Calculated properties

K2CdPdF6 (Fm-3m) by DFT (r2SCAN) → net magnetization 0.00 μB/atom
rubidium nickel palladium fluoride (Rb2NiPdF6) (P4/mmm) by r2SCAN+U → mass density 5.08 g/cc, E_compound − E_competing phases 7 meV atom⁻¹
PuPtPb intermetallic (F-43m) by DFT (r2SCAN) → volume 26.0 A^3/atom
cesium palladium fluoride (Cs2PdF5) (P4/mmm) by hybrid DFT (HSE06) → volume 22.9 A^3/atom
tetragonal KN3 by r2SCAN+rVV10 → ΔEf -0.25 eV/atom [experiment: formation enthalpy = -1.4 kJ/mol, or -0.00363 eV/atom (298 K)]
cubic antiperovskite IK3O by AFQMC on cohesion (with the RPA's size correction) → E_coh (AFQMC) 2.79 eV/atom, proportion of the cohesion energy arising from correlation effects 44 %
strontium rhodium platinum silicide (SrRhPt2Si2) (Cmmm) by DFT (r2SCAN) → ΔEf -0.94 eV/atom
rubidium thorium uranium oxide (Rb2ThUO6) (P4/mmm) by hybrid DFT (HSE06) → calculated Eg^dir 2.36 eV
CGeTa3 (Pnma) by DFT (r2SCAN) → volume 15.1 A^3/atom
NaO5PTc (C2/c) by hybrid DFT (HSE06) → largest local moment 1.49 μ_B, volume magnetization μ0M 0.00 T, ferromagnetic stabilization energy relative to the lowest competing magnetic order -215 meV per magnetic atom
sodium iron titanium oxide (NaFeTi2O6) (Amm2) by DFT (r2SCAN) → calculated band gap 1.98 eV
samarium osmium aluminum germanide (SmOsAl4Ge2) (R-3m) by DFT (r2SCAN) → ΔEf -0.49 eV/atom
lithium rhenium oxide (LiReO4) (R-3m) by DFT (PBE) → net magnetization 0.00 μB/atom
TcMnP2 (Pmn21) by DFT (r2SCAN) → mass density 6.72 g/cc, E_compound − E_competing phases -40 meV atom⁻¹, cohesive energy (E_coh) 4.70 eV/atom, density of states at the Fermi level 0.36 per eV per atom
aluminum vanadium oxide (AlV2O4) (I41md), element: V by PBEsol+U+V → average linear-response Hubbard U 6.31 eV, metal–ligand Hubbard ⟨V⟩ (LR) 1.02 eV, fraction of d character at the top of the valence band in PBEsol+U+V 83 %
sodium actinium oxide (NaAcO2) (I41/amd) by DFT (r2SCAN) → net magnetization 0.00 μB/atom
BCsOS (Pnma) by r2SCAN+rVV10 → volume 23.2 A^3/atom
manganese tungsten oxide (Mn2WO5) (I41/amd) by r2SCAN+U → net magnetization 0.00 μB/atom
beta-Ag2HgI4 by HSEsol → calculated Eg^dir 2.20 eV, mass density 5.95 g/cc, E_compound − E_competing phases -5 meV atom⁻¹ [experiment: density = 6.02 g/cm³; Ag2HgI4 (I-4): band gap = 2.45 eV (nanostructure, diffuse reflectance)]
cobalt tungsten chloride (Co2WCl7) (P2/c) by r2SCAN+U → largest local moment 2.68 μ_B, volume magnetization μ0M 0.25 T, ferromagnetic stabilization energy relative to the lowest competing magnetic order -101 meV per magnetic atom
Ge2N3Na (Cc) by DFT (r2SCAN) → ΔEf -0.22 eV/atom
tavorite-type FeHO5S by DFT (r2SCAN) → calculated Eg^dir 1.84 eV
barium strontium zirconium oxide (BaSrZrO4) (I4mm) by DFT (r2SCAN) → net magnetization 0.00 μB/atom
Fe3Ni intermetallic (Pm-3m) by DFT (r2SCAN) → net magnetization 2.34 μB/atom